Calculations on L12 AuCu3 (No. 221) with DFT-LDA yield a ΔE_f of -0.02 eV per atom. When it is measured, the formation enthalpy is -29 kJ/mol (320 K).
With MACE-MPA-0 (machine-learned potential), we obtain for tetragonal InAgMg5 (No. 123) a cell volume per atom of 22.6 Å³ per atom.
With DFT (PBEsol), we obtain for cubic Cu2YMg (No. 225) a bulk modulus B of 78 GPa.
With r2SCAN+SOC, we obtain for orthorhombic La4GePTe2 (No. 74) (Imma atomic arrangement with 62% mixed pairs) (remark: doubtful: it includes the strain energy of another functional's geometry) a ΔE relative to the P2/m configuration of 38.92 meV atom⁻¹.